Computed values

According to HISS, Al3CuMo2 (P4/mmm) has a mean atomic volume of 14.8 Å^3/atom. According to r2SCAN+rVV10, Ti4AlN4 (I4/m) has a mean atomic volume of 10.2 Å^3/atom. At the SevenNet-l3i5 (machine-learned potential) level, full-Heusler Co2GeMn shows a mean atomic volume of 11.8 Å^3/atom. According to GGA-PBEsol, Heusler Co2FeGe has a mean atomic volume of 11.4 Å^3/atom. At the r2SCAN+rVV10 level, C6Cl4S6Fe2 (C2/m) (at 2 GPa) shows a mean atomic volume of 22.0 Å^3/atom. At the HSE level, alpha-Mg2V2O7 (P21/c) (-2% uniaxial strain along [010]) shows a mean atomic volume of 11.6 Å^3/atom. When unstrained Mg2V2O7 (P21/c) is measured, the volume is 11.74 Å³/atom (diffraction). According to DFT-LDA, sodium carbide (P-6m2) has a mean atomic volume of 12.3 Å^3/atom. Experiment gives NaC (I41/acd) a volume of 18.29 Å³/atom (diffraction). According to PET-OMat-S (machine-learned potential), Co2Ga3Mn (P4/mmm) has a mean atomic volume of 12.5 Å^3/atom. According to r²SCAN, CuIn2NaSe4 (I-42m) has a mean atomic volume of 27.2 Å^3/atom. According to PET-MAD-S 1.6 (machine-learned potential), NbWGaC (Pm) has a mean atomic volume of 13.7 Å^3/atom. According to r2SCAN+D3(BJ), H3LiO2 (C2/m) (+1.5% biaxial strain in the (001) plane) has a mean atomic volume of 7.3 Å^3/atom. In the lab, unstrained H3LiO2 (C2/m) shows a volume of 7.59 Å³/atom (diffraction). At the GGA-PBEsol level, PbPt6Ta (Cmmm) (P4/mmm order) shows a mean atomic volume of 16.2 Å^3/atom. According to r²SCAN, β-molybdenum disilicide (+1.6% biaxial strain in the (10-10) plane) has a mean atomic volume of 13.7 Å^3/atom. Experimentally, unstrained MoSi2 (I4/mmm) has a volume of 13.42 Å³/atom (diffraction). At the DFT-LDA level, RbBi2 (Fd-3m) shows a mean atomic volume of 34.8 Å^3/atom. At the r2SCAN-L level, V7Cr (I4/mmm) shows a mean atomic volume of 13.1 Å^3/atom. According to r2SCAN+D4, 1T-silicon ditelluride has a mean atomic volume of 28.1 Å^3/atom. According to SevenNet-0 (machine-learned potential), Cr2GeMo (Ama2) (at 6 GPa) has a mean atomic volume of 12.9 Å^3/atom. According to GGA-PBEsol, IrTa2 (I4/mmm) (+2% uniaxial strain along [001]) has a mean atomic volume of 16.6 Å^3/atom. According to r²SCAN, CuNiO2 (I4122) (+1% biaxial strain in the (100) plane) has a mean atomic volume of 10.2 Å^3/atom. At the MACE-MPA-0 (machine-learned potential) level, NbRu3TiV (P4mm) shows a mean atomic volume of 14.8 Å^3/atom. According to GGA-PBEsol, Al2PAs (P1) has a mean atomic volume of 21.7 Å^3/atom. According to HSE, CdHg2S2Se (Cmc21) (at 1.5 GPa) has a mean atomic volume of 26.4 Å^3/atom. According to MACE-MPA-0 (machine-learned potential), FeMoO6Pb2 (I4/m) has a mean atomic volume of 13.2 Å^3/atom. According to r²SCAN, CrO6Pb2W (Fm-3m) has a mean atomic volume of 12.4 Å^3/atom.